compound & symmetry & case & functional & remark & result & experimental value \\
\hline
BaZrF$_6$ & Fm$\bar{3}$m & - & TASK & - & strong-absorption onset (α = 10 μm⁻¹) 9.171 eV; R(589 nm) 1.864 %; refractive index at 589 nm 1.316; optical extinction coefficient at a wavelength of 589 nm 0.000; refractive index at 193 nm 1.390; optical extinction coefficient at a wavelength of 193 nm 0.000 & - \\
Fe$_3$Ni & Immm & at 2 GPa & SOGGA & - & net magnetic moment μ 2.05 μ_B/atom & - \\
TlMgSbBr6 & P-31m & - & r2SCAN & - & cell volume per atom 35.6 Å3/atom & - \\
CaO$_2$ & I4/mmm & at 12 GPa & HSE06 & - & computed lowest direct bandgap 4.776 eV & - \\
Fe$_5$SnAl$_4$ & P4/mmm & - & SevenNet-l3i5 (machine-learned potential) & - & c$_{44}$ 88.91 GPa; ν$_{VRH}$ 0.298; polycrystalline longitudinal sound velocity 6.560 km s⁻¹; aggregate shear-wave velocity V$_S$ 3.516 km s⁻¹; elastic-constant Debye temperature T$_D$ 501.2 K & - \\
MnAlGe & Pmmn & spins parallel & LDA & - & cell volume per atom 14.1 Å3/atom & MnAlGe (P4/nmm): volume = 15.15 Å³/atom (diffraction) \\
Mn4As3 & C2/m & - & PBEsol & not the ground state & cell volume per atom 13.7 Å3/atom & - \\
CuBC$_4$N$_4$ & P$\bar{4}$3m & - & r2SCAN & - & computed lowest direct bandgap 3.585 eV & - \\
Zn$_4$P$_6$N$_{12}$S & I$\bar{4}$3m & -4.5% uniaxial strain along [111], other dimensions held & HSE06 & - & computed bandgap energy 6.04 eV & - \\
Rb$_4$CuAgP$_2$ & C2/m & C2/m order with 33% unlike pairs & r2SCAN & - & ΔE$_f$ -0.40 eV/atom & - \\
LiHTe & Pmc2$_1$ & +2.25% biaxial strain in the (100) plane, other dimensions held & PBEsol & - & mean nearest-neighbour distance 2.066 Å; distance from lithium to the closest atom in its first coordination shell 2.833 Å; maximum distance from Li to its first-shell neighbors 2.842 Å & - \\
Pb$_2$SeTe & Fd$\bar{3}$m & - & r2SCAN & - & ΔE$_f$ -0.59 eV/atom & - \\
LiP3O8 & C2/m & - & PBEsol & doubtful & CBM effective mass 0.81 mₑ & - \\
Nb4Mo & R-3m & - & PET-OMat-S (machine-learned potential) & - & ΔE$_f$ -0.04 eV/atom & - \\
HfZrS$_4$ & P$\bar{3}$m1 & - & rVV10 & - & CBM effective mass 0.80 mₑ & - \\
K$_2$CaPbCl$_6$ & Fm$\bar{3}$m & - & LDA & doubtful: it includes the strain energy of another functional's geometry & ΔE$_f$ -1.92 eV/atom & - \\